DFT results

| Formula | Space group | System | lab value | Functional | Remark | Cell volume per atom [Å^3/atom] |
|---|---|---|---|---|---|---|
| BaZnO2 | Cmcm | -0.5% equibiaxial strain in (001) | unstrained BaZnO2 (P3121): volume = 17.00 Å³/atom (diffraction) | WC | - | 15.2 |
| Cr6O | P-31m | - | - | DFT-LDA | - | 10.3 |
| Pb3CdSnS5 | R3m | uniaxially strained by -0.5% along [0001] | - | r2SCAN meta-GGA | - | 24.8 |
| VCuAs | P4/nmm | - | - | DFT (PBEsol) | - | 13.9 |
| beta-TeO3 | - | - | volume = 11.35 Å³/atom (diffraction) | DFT (PBEsol) | - | 11.7 |
| wolframite-type GaTaO4 | P2/c | - | - | HSE06 hybrid DFT | - | 10.6 |
| Nb5Ir | P2/m | - | - | HSE06 hybrid DFT | - | 17.0 |
| Rb2CdCl2Br2 | I4/mmm | - | - | DFT-LDA | - | 30.5 |
| Al2N | R-3m | - | - | DFT-LDA | - | 10.7 |
| cubic Laves phase HfCr2 | - | - | - | HSE06 hybrid DFT | - | 14.5 |
| RuPd2NiGe2 | P-4m2 | +0.5% uniaxial strain along [001] | - | PET-OMat-S (machine-learned potential) | - | 14.7 |
| SrTiSi2O7 | Cmcm | - | - | MS1 | - | 12.7 |
| MnCoSe2 | P-4m2 | - | - | rVV10 | doubtful | 19.7 |
| Mg6ZnO7 | I4/mmm | - | - | r2SCAN meta-GGA | - | 9.3 |
| GeHf2SiSb2 | P-4m2 | - | - | DFT (PBEsol) | - | 19.8 |
| NaHSe | R3m | - | - | optPBE-vdW | - | 19.8 |
| Ti2As2TeSe | Imm2 | - | - | PET-MAD-S 1.6 (machine-learned potential) | - | 19.4 |
| Lu2C3N6 | R-3c | - | volume = 15.13 Å³/atom (293 K, diffraction) | HSE06 hybrid DFT | - | 15.4 |
| Pb3HgSTe3 | Amm2 | - | - | DFT (PBEsol) | - | 31.6 |
| Al3NP2 | P3m1 | - | - | DFT (PBEsol) | - | 16.8 |
| KRbCl2F2 | Cmcm | - | - | r2SCAN meta-GGA | - | 23.4 |
| Au2GaAlSe4 | I-42m | - | - | vdW-DF-cx | - | 24.9 |
| Sc2HfIr2 | P-3m1 | - | - | r2SCAN meta-GGA | - | 19.7 |
| LaFClI | R3m | - | - | HSE06+D3(BJ) | - | 26.4 |